DFT results

At the r2SCAN level, BeHg4Se5 in I-4 (+2% biaxial strain in the (001) plane, other dimensions held) (remark: doubtful: the gap is so narrow that the bands may be crossed or inverted) shows a calculated VBM–CBM gap of 0.0 eV.

According to HSE06+D3, C2H6Zn in P2_1/c, #14 (at 1.5 GPa) has a calculated VBM–CBM gap of 5.4 eV.

At the rVV10+U level, zirconium nitride bromide (ZrNBr) in P4/nmm, #129 shows a calculated VBM–CBM gap of 2.2 eV.

According to SCAN, Ti3WCo2 in P4/mmm, #123 has a calculated VBM–CBM gap of 0.0 eV.

According to HSE06, magnesium metavanadate (MgV2O6) in C2/m, #12 ((001)-plane biaxial strain: +1.6%) (remark: doubtful: this method may have relaxed the cell to another structure than the given one) has a calculated VBM–CBM gap of 4.1 eV.

According to rVV10, tin monoselenide (SnSe) in P2_1/m, #11 has a calculated VBM–CBM gap of 0.5 eV. Experiment gives SnSe (orthorhombic GeS type, Pnma) a band gap of 0.9 eV.

At the SOGGA11-X level, LiSr4B3N6 in Im-3m, #229 shows a calculated VBM–CBM gap of 5.0 eV.

According to HSE06, CdGa2Te2Se2 in C2 has a calculated VBM–CBM gap of 1.9 eV.

At the GW (G0W0@r2SCAN) level, K4H2ClBr in P2/m shows a calculated VBM–CBM gap of 6.4 eV.

At the HSE06 level, Pb3Mg3Se5Te in P3m1, #156 shows a calculated VBM–CBM gap of 1.8 eV.

According to SCAN0, ordered Ga0.5Al0.5P0.5Sb0.5 in Pmm2, #25 has a calculated VBM–CBM gap of 1.7 eV.

At the HSE06 level, Y2BiSbS6 in Pm, #6 shows a calculated VBM–CBM gap of 1.4 eV.